Computed values

Al was studied in TM, where its average volume per atom equals 15.7 Å³/atom. When Al (Fm-3m) is measured, the volume is 16.41 Å³/atom (diffraction).
AgCuPS4 (space group I-4, No. 82) ((001)-plane biaxial strain: -1.5%) was studied in PET-OMAD-S (machine-learned potential), where its average volume per atom equals 20.6 Å³/atom.
CdHg5S4Se2 (space group P1, No. 1) was studied in r²SCAN+D3(BJ), where its average volume per atom equals 24.5 Å³/atom.
Within PBEsol, CuNiGe3O8 (space group Cm, No. 8) is found to have an average volume per atom of 10.3 Å³/atom.
Within SevenNet-0 (machine-learned potential), ZnCdH2O2F2 (space group Pm, No. 6) is found to have an average volume per atom of 10.7 Å³/atom.
Ni2CuGa (space group P4/mmm, No. 123) was studied in r²SCAN, where its average volume per atom equals 11.3 Å³/atom.
Within r²SCAN+rVV10, LuNi4Sn (space group F-43m, No. 216) is found to have an average volume per atom of 13.7 Å³/atom. In experiments on it, the volume is 14.18 Å³/atom (diffraction).
ThOHBr (space group R-3m, No. 166) was studied in rVV10, where its average volume per atom equals 18.3 Å³/atom.
Within HISS, In2Ga2AlAs5 (space group I-4m2) is found to have an average volume per atom of 24.5 Å³/atom.
Ge3Si (space group R3m, No. 160) ((0001)-plane biaxial strain: +2%) was studied in Tersoff (force field), where its average volume per atom equals 22.6 Å³/atom.
SrNiIn3 (space group Fmm2, No. 42) was studied in HSE06, where its average volume per atom equals 24.5 Å³/atom.
Within PBEsol, InBNP (space group R3m) (at 10 GPa) is found to have an average volume per atom of 12.9 Å³/atom.
B2 NiMn (space group Pm-3m, No. 221) (ε_[110] = +0.8%, uniaxial) was studied in MEAM (force field), where its average volume per atom equals 11.6 Å³/atom. As measured, unstrained NiMn (Pm-3m) has a volume of 13.23 Å³/atom (diffraction).
Cr4In (space group I4/m) was studied in HSE06, where its average volume per atom equals 12.9 Å³/atom.
Within PBEsol, RbPbTlBr6 (space group P312, No. 149) is found to have an average volume per atom of 39.5 Å³/atom.
MgZn4Se5 (space group I-4, No. 82) was studied in MACE-MPA-0 (machine-learned potential), where its average volume per atom equals 24.4 Å³/atom.